Calculated properties

According to PET-OMat-S (machine-learned potential), Fe5Mn3Pt2 (space group R-3m) has a bulk modulus of 106 GPa.
At the PET-OMat-S (machine-learned potential) level, In$_{3}$Ga$_{3}$P$_{2}$As$_{4}$ (space group Cm) shows a bulk modulus of 55 GPa.
In the lab, Pd (Fm-3m) shows a bulk modulus of 181 GPa. According to PBEsol, face-centered cubic Pd has a bulk modulus of 208 GPa.
When GeSe (Pnma) is measured, the bulk modulus is 37.9 GPa. At the SCAN level, rock-salt GeSe (space group Fm-3m) shows a bulk modulus of 65 GPa.